Q: What does Stillinger-Weber (force field) give for wurtzite mercury(II) telluride [#186]?
A: The elastic tensor component C44 is 13.02 GPa, the Poisson's ratio ν_H in the Hill approximation is 0.347, the longitudinal sound speed in the polycrystalline material is 2.759 km/s, the transverse sound velocity v_t of the polycrystalline aggregate is 1.336 km/s and the Debye temperature derived from elastic moduli is 138.4 K.
As measured, HgTe (F-43m) has a Poisson's ratio of 0.344 (isotropic average of measured elastic constants), a longitudinal speed of sound of 2.76 km/s (298 K) and a Debye temperature of 142.8 K (from elastic constants, limit T to 0 K).

Task: estimate the PET-OMat-S (machine-learned potential) result for La2Co2NiPt [Pmma] (1 + 1 superlattice).
Answer: E_f -0.37 eV/atom

Task: estimate the HSE06 result for MgAlGaSe4 [#16] (3:3 superlattice) (remark: doubtful).
Answer: direction-averaged hole mass m_h (harmonic mean) 0.905 m_e

Q: What does r2SCAN give for BaCdBiH [#129]?
A: The onset energy of strong light absorption (abs. coeff. 10/μm) is 1.752 eV, the R(589 nm) is 44.41 %, the refractive index at 589 nm is 4.561, the imaginary refractive index (589 nm) is 1.376, the refractive index at 193 nm is 0.893 and the imaginary refractive index (193 nm) is 1.631.